Simulation summary

compound; symmetry; case; expt.; functional; remark; calculated electronic band gap [eV]
calcium fluoride; Fm-3m; +2% biaxial strain in the (001) plane; unstrained CaF2 (Fm-3m): band gap = 12.0 eV (approximate value); PBE0@PBE; -; 10.0
BaCuZrO4; I4mm; -; -; GGA-PBEsol; -; 0.0
MgSn3O4; P4mm; at 1 GPa; -; SCAN; -; 1.1
rock-salt CdTe; Fm-3m; -; CdTe (β, F-43m): band gap = 1.44 eV (300 K); LAK; -; 0.0
SnSiO4; P21; on the lattice of GeSiO4; -; HSE06@PBE; -; 4.3
palladium silicide; I4/mmm; -; Pd2Si (P-62m): band gap = 0 eV (a metal, no gap); RPBE; -; 0.0
ScB2N3; C2/m; on the lattice of AlB2N3; -; HSE; doubtful: the cells may differ in a second way, such as a distortion that only some of them made, so their differences needn't come from the stated change; 2.7
GeSb2SeTe3; R3m; +0.8% biaxial strain in the (0001) plane; -; rev-vdW-DF2; -; 0.0
pyrargyrite silver thioantimonite; -; -; band gap = 1.77 eV (single crystal, thermal gap from intrinsic conductivity, conductivity vs temperature); HSE06@PBE; -; 1.2
In8P3As5; Pm; Pm order with 54% unlike pairs; -; GGA-PBEsol; -; 0.0
Ba3GeSe4; P4/mmm; -; -; SCAN; -; 1.4
SnSSe; P-3m1; +1.5% biaxial strain in the (0001) plane; SnSSe (alloy, P-3m1): band gap = 1.59 eV (nanostructure, diffuse reflectance); HSE06@PBE; -; 1.3
Nb4VN5; I4/m; -; -; r²SCAN; -; 0.0
ordered PtGe0.125Si0.875; Pm; -1.2% biaxial strain in the (001) plane; -; vdW-DF-cx; -; 0.0
Ga2CS; P3m1; +3% biaxial strain in the (0001) plane; -; GW (G0W0 from LDA); -; 1.4
LaLuAl2O6; P4/mmm; -; -; DFT-LDA; -; 3.2
PtPd2NiSi4; Pm; -; -; TPSS; -; 0.0
SiGe; R-3m; -1% uniaxial strain along [11-20]; Si0.5Ge0.5 (alloy, amorphous): optical gap = 1.45 eV (film, hydrogenated a-Si,Ge:H, about 50 at.% Ge, glow discharge, Tauc plot); GFN1-xTB (tight binding); doubtful: the gap is so narrow that the bands may be crossed or inverted; 0.0
wurtzite aluminum nitride; P63mc; at 3 GPa; AlN (wurtzite, P63mc) at ambient pressure: band gap = 6.1 eV (0 K); GGA-PBE; -; 4.2
ordered Si2.5Ge0.5N4; Pm; +2.4% uniaxial strain along [010]; -; GFN1-xTB (tight binding); -; 3.9
NiAsSe; P213; at 16 GPa; -; GGA-PBE; -; 0.0
Sn3ZnO4; P4mm; -; -; HSE06@PBE; -; 1.6
PdBi; Fm-3m; -; PdBi (orthorhombic, Cmc21): band gap = 0 eV (a metal, no gap); r²SCAN; -; 0.0
CeB3C3; R3m; +3% biaxial strain in the (0001) plane, other dimensions held; -; r²SCAN; -; 0.0
ordered Mo0.25W0.75S2; Imm2; -; Mo0.25W0.75S2 (alloy, P63/mmc): optical gap = 1.9 eV (1 layer, reflectance contrast at room temperature); vdW-DF-cx; -; 0.8
ordered W0.5Mo0.5SSe; Pm; +3% biaxial strain in the (001) plane; W0.5Mo0.5SSe (alloy, P63/mmc): optical gap = 1.74 eV (nanostructure, UV-Vis absorbance); GW (G0W0 from PBE); -; 1.0
lutetium tantalate; R-3m; -; -; PBE0@PBE; -; 5.3
In3P2As; P3m1; +0.75% biaxial strain in the (0001) plane; -; GW (G0W0 from PBE); -; 0.8
TaNbCN; P-6; +1.5% biaxial strain in the (11-20) plane, other dimensions held; -; GGA-PBE; -; 0.0
BaPbHf2O6; P4/mmm; -; -; HSE; -; 4.7
ordered Cd0.25Zn0.75Se0.25Te0.75; P3m1; at 3 GPa; -; HSE06@PBE; -; 1.1
ordered PdTe0.5Se1.5; P21; -2.25% biaxial strain in the (010) plane; -; GGA-PBEsol; -; 0.0